Computed values

In4AlP2Sb3 in R3m by PBEsol+D3(BJ) => average volume per atom 29 Å^3/atom
NbRu<sub>5</sub>Si<sub>4</sub> in P4/mmm by HSE06 => average volume per atom 13 Å^3/atom
Ca<sub>4</sub>Si<sub>2</sub>Se<sub>7</sub>S in Pm, biaxial ε<sub>∥</sub> = -0.8%, (100) plane by r2SCAN => average volume per atom 25 Å^3/atom
CuAlTe<sub>2</sub> in R3m by PBEsol => average volume per atom 27 Å^3/atom
LiScPb<sub>2</sub>O<sub>6</sub> in R3, -0.8% [11-20] uniaxial strain by r2SCAN+rVV10 => average volume per atom 12 Å^3/atom
Pb<sub>5</sub>SeTe<sub>4</sub> in C2/m, biaxial ε<sub>∥</sub> = +1%, (010) plane by GFN1-xTB (tight binding) => average volume per atom 30 Å^3/atom
W<sub>2</sub>AlSb<sub>3</sub> in P-4m2 by MACE-MPA-0 (machine-learned potential) => average volume per atom 19 Å^3/atom
Ti<sub>8</sub>CN in Fm-3m by LAK => average volume per atom 15 Å^3/atom
rock-salt HfC in Fm-3m by OFR2 => average volume per atom 12 Å^3/atom
zircon-type YVO<sub>4</sub> by HSE06 => average volume per atom 13 Å^3/atom; vs measured: volume 13.28 Å³/atom (diffraction)
Zr<sub>3</sub>Ta<sub>6</sub>BC<sub>2</sub> in C2/m by r2SCAN => average volume per atom 17 Å^3/atom
Y<sub>2</sub>SiBr<sub>2</sub> in R-3m by rVV10 => average volume per atom 29 Å^3/atom
C<sub>2</sub>BrNO in P-1, under 3 GPa pressure by HSE06+D3 => average volume per atom 16 Å^3/atom
CdSnF<sub>6</sub> in P312 by PBEsol+D3(BJ) => average volume per atom 14 Å^3/atom; vs measured: CdSnF6 (R-3): volume 15.06 Å³/atom (diffraction)
ScHfRuCu in F-43m by SOGGA => average volume per atom 16 Å^3/atom
InAuSb2 in P3m1 by PBEsol => average volume per atom 31 Å^3/atom
ZrAsP in P4/nmm by PBEsol => average volume per atom 17 Å^3/atom
Sr<sub>3</sub>Ag<sub>2</sub>Zn<sub>2</sub>P<sub>4</sub> in P-3m1 by PET-OMat-S (machine-learned potential) => average volume per atom 23 Å^3/atom
HgZn3SeTe3 in Pmm2 by HSE06 => average volume per atom 29 Å^3/atom
Ta<sub>5</sub>Ru<sub>3</sub> in Cmmm by HSE06 => average volume per atom 16 Å^3/atom
Ta<sub>5</sub>Nb<sub>3</sub>AlGaGe<sub>2</sub> in P1 by PBEsol => average volume per atom 17 Å^3/atom
WFe<sub>3</sub>Si<sub>2</sub> in P4/mmm, -0.75% [100] uniaxial strain by r2SCAN => average volume per atom 11 Å^3/atom
Ni2SeO in Fmmm by r2SCAN => average volume per atom 14 Å^3/atom
CaLa<sub>2</sub>Ir in R3m, under 4 GPa pressure by AM05 => average volume per atom 31 Å^3/atom
ZrTi<sub>3</sub>Ag<sub>4</sub>In<sub>4</sub> in P-43m by SG4 => average volume per atom 21 Å^3/atom
chalcopyrite ZnSiAs2 in I-42d by PET-MAD-S 1.6+D3(BJ) (machine-learned potential) => average volume per atom 21 Å^3/atom
beta-GaS in P63/mmc, +0.75% uniaxial strain along [0001] by r2SCAN+D4 => average volume per atom 22 Å^3/atom; vs measured: unstrained GaS (P63/mmc): volume 21.57 Å³/atom (diffraction)
HfSnO4 in C2/c, +0.75% biaxial strain in the (100) plane by r2SCAN => average volume per atom 11 Å^3/atom
monoclinic AlNbO4 in C2/m, +2% biaxial strain in the (001) plane by PBEsol => average volume per atom 12 Å^3/atom
SeOF<sub>2</sub> in P1 by LDA => average volume per atom 14 Å^3/atom; vs measured: SeOF2 (Pca21): volume 16.44 Å³/atom (diffraction)
Li4NBr in R-3m by LAK => average volume per atom 14 Å^3/atom
NbWS<sub>4</sub> in P2/m by LDA => average volume per atom 18 Å^3/atom